Calculated properties

Within GGA-PBEsol, Ag3InSnBi (R3, #146) (remark: doubtful) is found to have a DOS near EF (about ±0.2 eV) of 0.305 states/eV per atom.

Hf2RePt (P4/mmm, #123) was studied in GGA-PBEsol, where its DOS near EF (about ±0.2 eV) equals 0.491 states/eV per atom, its Fermi velocity averaged over the Fermi surface equals 5.014 10⁵ m/s, its Poisson's ratio νH in the Hill approximation equals 0.326, its polycrystalline P-wave velocity equals 4.271 km s⁻¹, its isotropic aggregate VS equals 2.172 km s⁻¹ and its ΘD (elastic) equals 279.9 K.

Ba4Zn6TlInSn8 (I-42m, #121) was studied in PET-OMat-S (machine-learned potential), where its formation enthalpy equals -0.39 eV atom⁻¹.

CrSBr (C2/m, #12) was studied in r²SCAN, where its net magnetization equals 1.00 Bohr magnetons per atom. In the lab, CrSBr (orthorhombic layered van der Waals, Pmmn) shows a saturation moment per atom of 0.9167 μB (single crystal, in a saturating field, magnetization).

Na4UO5 (I4/m, #87) (uniaxial [001] strain of +2.25%) was studied in r2SCAN0, where its calculated direct band gap equals 5.115 eV.

CaCuAl4Ge2 (R-3m, #166) was studied in HSE06 (remark: doubtful: it includes the strain energy of another functional's geometry), where its formation enthalpy equals -0.33 eV atom⁻¹.

Rb3RhClF5 (Cm, #8) was studied in r2SCAN+SOC, where its formation enthalpy equals -2.43 eV atom⁻¹.

Na3P (Pm-3m, #221) was studied in HSE06, where its cell volume per atom equals 41.1 Å3/atom. When Na3P (P63/mmc) is measured, the volume is 23.32 Å³/atom (165 K, diffraction).